Computed values

Within DFT-r2SCAN, MoSr2BaSe6 (P1, No. 1) is found to have a calculated least direct gap of 0.37 eV.
Within r2SCAN+rVV10, Hg2O (mercury(I) oxide) (Cmcm, No. 63) is found to have a calculated least direct gap of 1.13 eV.
Pd2NiO5 (P-1, No. 2) was studied in r2SCAN+U, where its calculated least direct gap equals 1.31 eV.
Within DFT-r2SCAN, RaBa2HfO5 (Immm) is found to have a calculated least direct gap of 3.29 eV.
WYN3 (Cmme, No. 67) was studied in DFT-HSE06, where its calculated least direct gap equals 2.75 eV.
Ni3CuO4 (I4/mmm, No. 139) was studied in DFT-HSE06, where its calculated least direct gap equals 2.69 eV, its density equals 6.85 g/cm³ and its energy above competing phases equals 57 meV/atom.
CaSiO3 (calcium metasilicate) (R-3, No. 148) was studied in DFT-HSE06, where its calculated least direct gap equals 6.33 eV.
Y2Zn2TaN5 (C2/m) was studied in DFT-r2SCAN, where its calculated least direct gap equals 1.94 eV.
Within DFT-HSE06, Sc2O3 (scandium oxide) (R-3c, No. 167) is found to have a calculated least direct gap of 6.19 eV, a density of 3.94 g/cm³ and an energy above competing phases of 40 meV/atom. When Sc2O3 (Ia-3) is measured, the density is 3.8 g/cm³. When Sc2O3 (cubic, Ia-3) is measured, the band gap is 6.0 eV.
IrRhPtBiO6 (C2, No. 5) was studied in DFT-HSE06, where its calculated least direct gap equals 1.72 eV.
Within DFT-HSE06, MnMg3Cu3O8 (C2/m, No. 12) is found to have a calculated least direct gap of 3.80 eV.
Within DFT-HSE06, V4Nb2O9 (P1, No. 1) is found to have a calculated least direct gap of 1.07 eV.
Within DFT-r2SCAN, TiTl4O4 (P21/c, No. 14) is found to have a calculated least direct gap of 2.58 eV.
ordered CrSeI0.5Br0.5 (Imm2, No. 44) was studied in DFT-HSE06, where its calculated least direct gap equals 1.82 eV.
HfGa2O5 (Cmc21, No. 36) was studied in DFT-r2SCAN, where its calculated least direct gap equals 4.41 eV.
Within r2SCAN+U, VCrO3 (R-3, No. 148) is found to have a calculated least direct gap of 1.25 eV.
Fe2Ca5N6 (C2/c, No. 15) was studied in DFT-r2SCAN, where its calculated least direct gap equals 0.12 eV.
Within DFT-HSE06, Sb2Te2S (R-3m, No. 166) is found to have a calculated least direct gap of 0.45 eV.
V2SiO6 (P42/mnm) was studied in DFT-HSE06, where its calculated least direct gap equals 2.77 eV, its density equals 4.64 g/cm³ and its energy above competing phases equals 83 meV/atom.
Within DFT-HSE06, Sn2Au7Cs9 (P-42m, No. 111) is found to have a calculated least direct gap of 0.98 eV and a calculated band gap with spin-orbit coupling of 0.35 eV.
GaBS3 (R-3c, No. 167) was studied in DFT-HSE06, where its calculated least direct gap equals 0.94 eV and its calculated band gap with spin-orbit coupling equals 0.77 eV.
I-copper tungsten sulfide (I-42m, No. 121) was studied in DFT-HSE06, where its calculated least direct gap equals 2.81 eV and its calculated band gap with spin-orbit coupling equals 2.45 eV. When Cu2WS4 (I-42m) is measured, the band gap is 2.1 eV (powder, diffuse reflectance).
Within r2SCAN+U, NiYBO4 (Pnma, No. 62) is found to have a calculated least direct gap of 3.54 eV.
Within r2SCANh, VBaO3 (I4/mmm, No. 139) is found to have a calculated least direct gap of 1.38 eV, a density of 6.40 g/cm³ and an energy above competing phases of 86 meV/atom.
TiLa3O6 (Cmc21, No. 36) was studied in DFT-HSE06, where its calculated least direct gap equals 1.65 eV, its density equals 5.81 g/cm³ and its energy above competing phases equals 68 meV/atom.
Zn4O2NF (Cmcm, No. 63) was studied in DFT-HSE06, where its calculated least direct gap equals 2.28 eV.
Within r2SCAN+rVV10, SnZnSiO5 (Pnna, No. 52) is found to have a calculated least direct gap of 2.46 eV.
Within r2SCAN+rVV10, Ag5AlS4 (P21) is found to have a calculated least direct gap of 1.33 eV.
Within DFT-HSE06, Al3Sn2F17 (C2/c) is found to have a calculated least direct gap of 6.57 eV.
Within DFT-HSE06, W7Se10S12 (P1, No. 1) is found to have a calculated least direct gap of 2.14 eV.
NiFe2F8 (C2) was studied in r2SCAN+U, where its calculated least direct gap equals 3.21 eV.
Within DFT-HSE06, LaRuSiO5 (C2/c) is found to have a calculated least direct gap of 2.10 eV and a density of 5.89 g/cm³.